First-principles data

PBE+U gives Fe6SiO8 (space group P63mc) an atomic volume of 15.2 Å^3/atom.
PBE+D3(BJ) gives ordered In0.625Ga0.375Se0.75S0.25 (space group P3m1, no. 156) (ε_[0001] = +0.8%, uniaxial) an atomic volume of 26.9 Å^3/atom.
MACE-MPA-0 (machine-learned potential) predicts that YLuAl2O6 (space group P-3m1) (+2% biaxial strain in the (0001) plane) has an atomic volume of 11.9 Å^3/atom.
EAM (force field) predicts that L12 Fe3Ni (space group Pm-3m, no. 221) (under biaxial strain of -1.2% in the (111) plane) has an atomic volume of 10.4 Å^3/atom.
PET-OMAD-S (machine-learned potential) predicts that Tl4C2TeSe (space group R3m) has an atomic volume of 25.0 Å^3/atom.
PBE predicts that rock-salt GeSe (space group Fm-3m) has an atomic volume of 22.9 Å^3/atom. In experiments on GeSe (Pnma), the volume is 22.91 Å³/atom (diffraction).
r2SCAN+rVV10 predicts that ordered Mg0.5Cd0.5Te (space group Cm, no. 8) has an atomic volume of 34.0 Å^3/atom.
MACE-MPA-0 (machine-learned potential) gives Ga4NAsSb2 (space group R3m) an atomic volume of 23.8 Å^3/atom.
PBE gives ordered Mg0.5Zn0.5O (space group P3m1, no. 156) (ε_[11-20] = -1.5%, uniaxial) an atomic volume of 12.2 Å^3/atom.
r2SCAN+D3(BJ) predicts that Bi2OSe2 (space group P4/nmm, no. 129) has an atomic volume of 23.9 Å^3/atom.
PET-OMAD-S (machine-learned potential) predicts that Cs2Se (caesium selenide) (space group P63/mmc, no. 194) has an atomic volume of 39.1 Å^3/atom.
PBE gives lanthanum ruthenium silicide (LaRuSi) (space group P4/nmm, no. 129) an atomic volume of 21.8 Å^3/atom. When it is measured, the volume is 20.92 Å³/atom (diffraction).
MACE-MPA-0+D3(BJ) (machine-learned potential) gives ordered Ge1.5Si1.5N4 (space group R3, no. 146) (under biaxial strain of -3% in the (0001) plane) an atomic volume of 10.1 Å^3/atom.
MEAM (force field) gives FeCoMnNi intermetallic (space group Pmmm, no. 47) (ε_[100] = -1%, uniaxial) an atomic volume of 11.5 Å^3/atom.
PET-OMAD-S+D3(BJ) (machine-learned potential) predicts that BiSbSe2Te (space group C2/m, no. 12) has an atomic volume of 27.3 Å^3/atom.
PBEsol predicts that yttrium scandium indium nitride (YSc4In2N7) (space group R3m, no. 160) has an atomic volume of 12.0 Å^3/atom.
PET-OMAD-S (machine-learned potential) gives Lu (space group P63/mmc) (-1.5% uniaxial strain along [0001]) an atomic volume of 26.8 Å^3/atom. Experimentally, unstrained Lu (P63/mmc) has a volume of 29.69 Å³/atom (diffraction).
PBEsol+D3(BJ) gives rock-salt magnesia (ε_[111] = -3%, uniaxial) an atomic volume of 9.1 Å^3/atom. In experiments on unstrained MgO (Fm-3m), the volume is 9.35 Å³/atom (300 K, diffraction).
PBEsol predicts that titanium tantalum tungsten silicide (TiTaWSi6) (space group P2, no. 3) has an atomic volume of 13.8 Å^3/atom.
rigid-ion Morse (force field) gives TiGe2O6 (space group C2, no. 5) (under biaxial strain of -3% in the (010) plane) an atomic volume of 16.4 Å^3/atom.
r2SCAN gives fcc gold an atomic volume of 17.8 Å^3/atom. In the lab, Au (Fm-3m) shows a volume of 16.88 Å³/atom (293 K, diffraction).
r2SCAN predicts that Hf8C3N3 (space group C2/m, no. 12) (C2/m site ordering, fraction of unlike pairs = 33%) has an atomic volume of 13.6 Å^3/atom.
CHGNet 0.3.0 (machine-learned potential) predicts that chromium tin nitride (Cr3SnN) (space group R-3m, no. 166) (under biaxial strain of -1% in the (11-20) plane) has an atomic volume of 12.1 Å^3/atom.
PET-OMAD-S (machine-learned potential) gives B1 strontia an atomic volume of 16.8 Å^3/atom. Experimentally, it has a volume of 17.01 Å³/atom (diffraction).
PBEsol predicts that SrCuZnGe2 (space group I-4m2) (-0.75% biaxial strain in the (001) plane) has an atomic volume of 18.4 Å^3/atom.
Stillinger-Weber (force field) gives ordered Cd0.625Hg0.375Te (space group Pm, no. 6) (under biaxial strain of -3% in the (010) plane) an atomic volume of 32.8 Å^3/atom.
PET-OMat-S (machine-learned potential) predicts that PtNiGe (space group Pm) (+1.6% biaxial strain in the (010) plane) has an atomic volume of 14.5 Å^3/atom.
LDA gives MgSnN2 (space group R3m) (+3% biaxial strain in the (11-20) plane) an atomic volume of 14.6 Å^3/atom.
PBE predicts that PbSnPBi (space group R3m) (at 1 GPa) has an atomic volume of 33.6 Å^3/atom.
r2SCAN predicts that tin titanium oxide (SnTiO3) (space group Amm2, no. 38) has an atomic volume of 12.7 Å^3/atom.
PBE+U gives yttrium manganese oxide (Y4MnO7) (space group C2/m, no. 12) an atomic volume of 13.7 Å^3/atom.
PET-OMAD-S (machine-learned potential) predicts that ordered PtGe0.375Si0.625 (space group Pm, no. 6) (ε_[100] = +2%, uniaxial) has an atomic volume of 15.4 Å^3/atom.